* PdAsS (P2_13): DFT-r2SCAN atomic volume 17.9 Å^3/atom; vs lab value: volume = 17.56 Å³/atom (diffraction)
* CaO3 (Aea2): DFT-r2SCAN atomic volume 12.1 Å^3/atom
* TaMn2Pd9 (I4/mmm): DFT-r2SCAN atomic volume 15.1 Å^3/atom
* Ba4Nb2O9 (P63/m): DFT-r2SCAN atomic volume 17.7 Å^3/atom
* NaLuCu6O8 (Pm-3): r2SCAN+U atomic volume 10.5 Å^3/atom
* LaHgAl (C2/m): DFT-r2SCAN atomic volume 25.3 Å^3/atom
* Fe23O25 (P-1): r2SCAN+U atomic volume 10.3 Å^3/atom
* tetratin triphosphide (R-3m): rev-vdW-DF2 atomic volume 23.6 Å^3/atom